Calculated properties

Formula; Symmetry; System; Method; Remark; Result; experiment
Sn4SeTe3; No. 123; ε_biax = -3% in the (001) plane; PET-OMat-S (machine-learned potential); -; "E(ε) − E(0) 21.39 meV/atom; direction-averaged in-plane stress σ_ip (positive for tension) -3.977 GPa"; -
Sn4SiGe3; No. 156; -; AM05; doubtful; DOS within ~0.2 eV of E_F 0.034 states/eV per atom; -
TaNb4N5; No. 8; -3% strain along [001], no Poisson relaxation; PET-MAD-S 1.6 (machine-learned potential); -; "E(ε) − E(0) 18.38 meV/atom; uniaxial stress (+ tensile, − compressive) -18.68 GPa"; -
delafossite CuInO2; No. 166; ε_biax = +1% in the (10-10) plane; DFT (PBEsol); doubtful: the gap is so narrow that the bands may be inverted; average electron effective mass 0.48 m_e; -
LiAuO; Fddd; -1.5% uniaxial strain along [100]; HSE06@PBE; -; calculated E_g^dir 1.425 eV; -
orthorhombic perovskite NaZnF3; -; ε_biax = -1.5% in the (001) plane; DFT (PBEsol); -; average electron effective mass 0.48 m_e; -
SnGeSe2; -; two-dimensional crystal, ε_biax = +2% in plane; hybrid DFT (HSE06); doubtful; EA 3.50 eV; -
CdSn5S6; No. 35; -; rVV10; -; E_form -0.46 eV atom⁻¹; -
MnWB2; Amm2; -; revPBE; doubtful: it includes the strain energy of another functional's geometry; E_form -0.45 eV atom⁻¹; -
YGa2BN4; No. 156; -; GW (G₀W₀@PBE); -; calculated E_g 2.51 eV; -
GaTaAs2Br2; No. 6; -; PBE+D3(BJ); -; "length of lattice vector a 5.853 angstrom; b lattice parameter 3.597 angstrom; unit cell dimension c 6.556 angstrom; volumetric mass density 6.764 g/cm³; mean distance to the closest neighbouring atom 2.594 angstrom; conventional-cell β 94.70 deg"; -
WRu6; No. 139; -; DFT (PBEsol); -; "volumetric mass density 13.66 g/cm³; mean distance to the closest neighbouring atom 2.659 angstrom; length of lattice vector a 2.691 angstrom; unit cell dimension c 26.53 angstrom; mean Ru-site bond distance (CN = 8) 2.667 angstrom"; -
CdZn2S3; No. 44; (100)-plane biaxial strain: +1%, cell clamped out of plane; PBE+D3(BJ); -; calculated E_g^dir 1.431 eV; -
Al5InGa2Sb2As6; No. 6; -; PET-MAD-S 1.6 (machine-learned potential); -; E_form -0.44 eV atom⁻¹; -
HfZrSn2Se8; -; two-dimensional crystal, uniaxial strain of +2.4% in the sheet plane, transverse to the shortest primitive vector; DFT (PBEsol); doubtful: the k-mesh, or the interpolation on it, may be too coarse; "length of lattice vector a 7.348 angstrom; mean distance to the closest neighbouring atom 2.677 angstrom; thickness t measured between outermost atomic centres 3.179 angstrom; in-plane strain perpendicular to the loading direction -1.705 %"; -
SnSi3; No. 156; uniaxial strain ∥ [1-100]: +2.4%; DFT (LDA); -; V/N 22.9 Å3/atom; -
SrEu3O4; Pm-3m; -; r2SCAN+rVV10; -; magnetic moment 2.62 μB per atom; -
Co3NiSi8; No. 47; -; DFT (PBEsol); -; V/N 12.6 Å3/atom; -
AlB5N6; P-6m2; at 1 GPa; CHGNet 0.3.0+D3(BJ) (machine-learned potential); -; V/N 9.4 Å3/atom; -
GeInSbSe4; No. 160; -; DFT (r2SCAN); -; calculated E_g 0.00 eV; -
InS; No. 194; -; hybrid DFT (HSE06); -; calculated E_g^dir 1.741 eV; InS (Pnnm): smallest direct gap 2.45 eV (single crystal, 290 K, electroreflectance)
GeSi2N4; Cc; +1% biaxial strain in the (001) plane; DFT (PBEsol); -; V/N 10.4 Å3/atom; -
Hg4Zn4S5Se3; Cm; +3% uniaxial strain along [100]; WC; -; V/N 23.2 Å3/atom; -
CrN; No. 139; -; DFT (PBEsol); -; "length of lattice vector a 2.884 angstrom; unit cell dimension c 4.059 angstrom; volumetric mass density 6.492 g/cm³; mean distance to the closest neighbouring atom 2.030 angstrom; shortest Cr–neighbor distance in the first coordination shell 2.030 angstrom; d_max from Cr to its first coordination shell 2.039 angstrom"; CrN (B1, Fm-3m): density 6.1 g/cm³ (X-ray density)